1. HfTi3O8 (space group Immm), +3.6% biaxial strain in the (001) plane: DFT-PBE atomic volume 11.9 Å3/atom
2. As₂NaSn₂ (space group R3̄m), under biaxial strain of +1% in the (0001) plane, other dimensions fixed: BLYP electronic DOS in a window of about ±0.2 eV centered on the Fermi energy 0.382 states/eV per atom, elastic strain energy 1.425 meV/atom, average of the two in-plane principal stresses (tension taken as positive) 0.765 GPa
3. O₄VW (space group Cmmm), opposite spins on successive (010) layers: DFT-PBE density ρ 7.669 g/cc, ⟨dNN⟩ 1.965 angstrom
4. GeSi (space group Cm): GFN1-xTB (tight binding) atomic volume 23.1 Å3/atom
5. Re2SeTe3 (space group Imm2): rev-vdW-DF2 atomic volume 24.1 Å3/atom
6. MgCd2ZnO4 (space group P3m1): PBE+D3(BJ) (remark: doubtful: it includes the strain energy of another functional's geometry) heat of formation -1.51 eV atom⁻¹
7. CaPd2Cd (space group Fm-3m): DFT-PBEsol theoretical band gap 0.00 eV
8. Ca₂NiO₆W (space group Fm3̄m): DFT (r2SCAN) theoretical band gap 2.21 eV
9. germanium monosulfide (GeS) (space group R3m): DFT-PBE K0 39 GPa [measured: GeS (alpha-SnS type, Pnma): bulk modulus 40.7 GPa]
10. CCr₃Re₃ (space group Fd3̄m): DFT-PBE net magnetization 0.00 μ_B/atom
11. BaHfO₆PbZr (space group Pmmm), (001)-plane biaxial strain: +3%: DFT-PBEsol maximum first-shell bond length around lead 3.023 angstrom, relative change in the (001) interplanar spacing -2.176 %
12. MoN₃Zr₂ (space group Immm): DFT-PBE electronic DOS in a window of about ±0.2 eV centered on the Fermi energy 0.424 states/eV per atom
13. MnTe₂Zr₆ (space group P6̄2m), (101̄0)-plane biaxial strain: +3%: DFT (r2SCAN) electronic DOS in a window of about ±0.2 eV centered on the Fermi energy 0.611 states/eV per atom, spin polarization P close to the Fermi level -10.20 %, maximum local spin moment 2.779 Bohr magnetons
14. CdCu₃Mg₂Sb₄ (space group P4̄2m), at 8 gigapascals: r2SCAN+rVV10 electronic DOS in a window of about ±0.2 eV centered on the Fermi energy 0.313 states/eV per atom
15. Sc2PCl3 (space group P4/mmm), on the lattice of Sc2PBr3: DFT (r2SCAN) theoretical band gap 0.00 eV
16. Mo₂S₃Te (space group P3m1), (0001)-plane biaxial strain: -3%: r2SCAN+D3(BJ) hole effective mass (harmonic mean over directions) 1.514 m_e, elastic strain energy 29.61 meV/atom, average of the two in-plane principal stresses (tension taken as positive) -8.422 GPa
17. LaYSc2O6 (space group P-6m2): r2SCAN0 theoretical band gap 5.92 eV
18. Fe₇NiPt₈ (space group Cmmm), under biaxial strain of -3% in the (001) plane, other dimensions fixed: DFT-PBEsol ⟨dNN⟩ 2.588 angstrom, minimum first-shell distance around Pt 2.585 angstrom, maximum first-shell bond length around platinum 2.683 angstrom
19. GeSi5 (space group P3m1), +1.5% biaxial strain in the (0001) plane: Tersoff (force field) (remark: without LO-TO splitting) highest-frequency Γ mode without LO–TO splitting 515 cm-1
20. As₃Ga₂NSc₂ (space group I4/mmm): PBEsol+SOC atomic volume 17.4 Å3/atom
21. K₂N₆NiO₁₂Sr (space group Fm3̄): DFT (r2SCAN) atomic volume 12.9 Å3/atom [measured: volume 13.18 Å³/atom (diffraction)]
22. B1 gallium nitride: rev-vdW-DF2 atomic volume 9.8 Å3/atom [measured: GaN (P63mc): volume 11.52 Å³/atom (diffraction)]
23. wurtzite indium nitride (space group P6₃mc): PET-OMAD-S+D3(BJ) (machine-learned potential) atomic volume 15.2 Å3/atom [measured: volume 15.39 Å³/atom (diffraction)]
24. Li2GeTeO6 (space group R3), -1% biaxial strain in the (0001) plane: PET-OMat-S (machine-learned potential) elastic strain energy 1.747 meV/atom, average of the two in-plane principal stresses (tension taken as positive) -2.918 GPa